DFT results

## Au2Sc2SnS4 (P-3m1)
r2SCAN+rVV10 results
magnetic moment per atom: 0.00 Bohr magnetons per atom

## Ta2Mn3Ge (P-3m1)
r²SCAN results
modulus of rigidity: 124 GPa
modulus of elasticity: 317 GPa

## Cu2HgRuSe4 (P21)
r2SCAN+rVV10 results
magnetic moment per atom: 0.00 Bohr magnetons per atom

## Mn2O4Y (R3m)
r²SCAN results
magnetic moment per atom: 0.00 Bohr magnetons per atom

## MnO2Sr (Pnma)
r2SCAN+U results
max. atomic moment: 4.06 μ_B
μ_0M_s: 0.00 T
E(lowest non-FM order) − E(FM): -80.8 meV per magnetic atom

## NbSn2Te6 (P63/mmc)
r2SCAN+rVV10 results
cell volume per atom: 31.0 Å^3/atom

## Mo2O5Si (P21/c)
r²SCAN results
density: 5.96 g cm⁻³
energy above the lowest-energy combination of other phases: 55 meV/atom
cohesive energy of the solid: 6.03 eV per atom

## AsSbSeTe2 (C2/m)
r2SCAN+rVV10 results
density: 6.03 g cm⁻³
energy above the lowest-energy combination of other phases: 2 meV/atom
cohesive energy of the solid: 2.84 eV per atom

## Ba3N3Ti (P63/m)
r²SCAN results
magnetic moment per atom: 0.00 Bohr magnetons per atom

## AgH4Pd3 (Fm-3m)
r²SCAN results
cell volume per atom: 9.8 Å^3/atom

## Cu3Au-type Pd3Sn
r²SCAN results
E_f: -0.50 eV per atom

## FeGeScSe5 (P-1)
r2SCAN+rVV10 results
cell volume per atom: 26.2 Å^3/atom

## magnesium ferrite (Fd-3m)
r2SCAN+U results
incompressibility: 174 GPa
experiment: bulk modulus = 170.5 GPa (spinel, 300 K, powder XRD equation of state)

## C3NbTa2 (Immm)
anisotropic Eliashberg theory in r2SCAN results
Tc (anisotropic Eliashberg, r2SCAN): 10.9 K

## tricobalt tetraselenide (C2/c)
r²SCAN results
modulus of rigidity: 50 GPa
modulus of elasticity: 126 GPa

## Ni2Pd7Sb (P4/nmm), double counting: fixed, bands: r2scan, kelvin: 600
r2SCAN+DMFT at 600 K with a fixed double counting, paramagnetic results
Eg (DMFT, paramagnetic): 0.0 eV
largest long-time local moment (z component, paramagnetic DMFT): 0.63 μ_B
maximum instantaneous local moment along a single axis (DMFT): 1.06 μ_B

## Fr4SnTe4 (I-42m), (001)-oriented surface
r2SCAN+rVV10 results
E_surf: 0.16 J/m2

## Ti4N5 (I4/m)
r²SCAN results
density: 4.74 g cm⁻³
energy above the lowest-energy combination of other phases: 43 meV/atom
cohesive energy of the solid: 6.47 eV per atom
Fermi-level density of states: 0.22 per eV per atom

## AgGa3Y4 (Imma)
r²SCAN results
cell volume per atom: 24.2 Å^3/atom

## Ta2Co9Si (P-3m1)
r²SCAN results
E_f: -0.07 eV per atom

## Al4O5 (R-3m)
r²SCAN results
magnetic moment per atom: 0.00 Bohr magnetons per atom

## N4O2Sc4Zr (C2/m)
r²SCAN results
cell volume per atom: 12.4 Å^3/atom

## AsBa2FO4 (P4/nmm)
r²SCAN results
E_f: -2.65 eV per atom

## Ga2O3Sn (P-1)
r2SCAN+rVV10 results
E_f: -1.74 eV per atom